DFT results

* bismuth selenide Bi3Se4 (space group R-3m), two-dimensional crystal, 1-layer slab: LDA work function 4.9 eV
* nickel oxide NiO, thin (001)-oriented layer, thickness ≈ 10 Å: LDA (remark: doubtful) work function 5.0 eV
* AsGe5P5Si, substitutional S on the P site (site 2 of 5) in a sheet, 20% S doping: r²SCAN work function 4.8 eV
* tantalum niobium nitride TaNb5N6 (space group P-62m), (10-10) surface, 13.3-Å-thick slab: GGA-PBE work function 4.1 eV
* lanthanum antimonide LaSb2 (space group Cmce), (110) surface, 6.7-Å-thick slab: GGA-PBE work function 3.8 eV
* manganese phosphide MnP, thin (100)-oriented layer, thickness ≈ 8 Å: HSE (remark: doubtful: this k-mesh is coarse for a metal) work function 4.9 eV
* GeHgSe2 (space group Pmn21), (100) surface, 5.9-Å-thick slab: PW91 work function 5.4 eV
* hcp Hf, (10-10) surface, 16.6-Å-thick slab: GGA-PBE work function 3.9 eV [experimental value: Hf (P63/mmc): work function 3.53 eV (thermal work function, thermionic)]
* FeB-type SiTi (space group Pnma), (001) surface, 12.5-Å-thick slab: GGA-PBE work function 4.1 eV
* GdScSi2 (space group Amm2), (110) surface, 8.4 Å film: GGA-PBE work function 3.6 eV
* tantalum niobium molybdenum carbide Ta2Nb2Mo2C3 (space group C2/m), (001) surface, 14.0-Å-thick slab: GGA-PBEsol work function 4.5 eV
* ThGaSi (space group I-4m2), (100) surface, 6.2 Å film: r²SCAN work function 3.8 eV
* 4H(b)-Se2Ta, two-dimensional crystal, 2L: optB86b-vdW (remark: doubtful) work function 5.6 eV
* ordered Ga0.5Al0.5N (space group R-3m), (11-20) surface, 4.4-Å-thick slab: GGA-PBE work function 4.5 eV
* ordered W0.8Mo0.2 (space group C2/m), (110) surface, 8.5-Å-thick slab: r²SCAN work function 4.4 eV
* intermetallic RuNiAgAl2 (space group I4mm), (110) surface, 8.4-Å-thick slab: GGA-PBE work function 4.8 eV
* palladium selenide Pd4Se (space group P-421c), (001) surface, 5.6-Å-thick slab: GGA-PBEsol work function 5.0 eV
* barium nickel arsenide BaNi2As2 (space group C2/m), (001) surface, 7.8-Å-thick slab: optB88-vdW work function 4.3 eV
* CoO2Pd delafossite, (11-20) surface, 8.6-Å-thick slab: LDA work function 5.1 eV [experimental value: CoO2Pd (R-3m): work function 7.8 eV (single crystal, (0001) face, scanning tunnelling microscopy)]
* Sb2Te3, substitutional Br on the Te site (6-fold site) in a sheet, 16.7% Br doping: PW91 work function 3.9 eV
* intermetallic Mn2PdNi (space group P4/mmm), (110) surface, 6.1-Å-thick slab: GGA-PBEsol work function 4.6 eV
* GaSbTe3 (space group R3m), two-dimensional crystal, 1-layer slab: PBE+D3(BJ) (remark: doubtful) work function 4.5 eV
* zinc tin antimonide ZnSnSb2 (space group P-4m2), (001) surface, 14.1-Å-thick slab: PBE+D3(BJ) work function 4.4 eV
* C2SiW (space group R3m), (11-20) surface, 9.3-Å-thick slab: GGA-PBE work function 4.6 eV
* hexagonal NiSe (space group P63/mmc), (10-10) surface, 12.5-Å-thick slab: LDA work function 5.3 eV
* gamma''-FeN, (110) surface, 7.4-Å-thick slab: RPBE (remark: doubtful) work function 4.8 eV
* TaNbSe8 (space group P422), (100) surface, 11.8 Å film: GGA-PBEsol work function 5.3 eV
* lanthanum nickel germanide LaNi2Ge2 (space group I4/mmm), (100) surface, 8.3-Å-thick slab: LDA work function 4.1 eV
* SSb2Te2, neutral Sb vacancy (3-fold site) in a sheet, cell size N_atoms = 35: GGA-PBE (remark: doubtful) work function 5.7 eV
* intermetallic NiFe (space group Cmmm), (010) surface, 16.1-Å-thick slab: GGA-PBE work function 4.6 eV
* TaNb2N3 (space group Cm), (010) surface, 8.8 Å film: GGA-PBEsol work function 4.2 eV
* platinum nickel germanide PtNiGe2 (space group Pmc21), (110) surface, 12.4-Å-thick slab: GGA-PBE work function 4.7 eV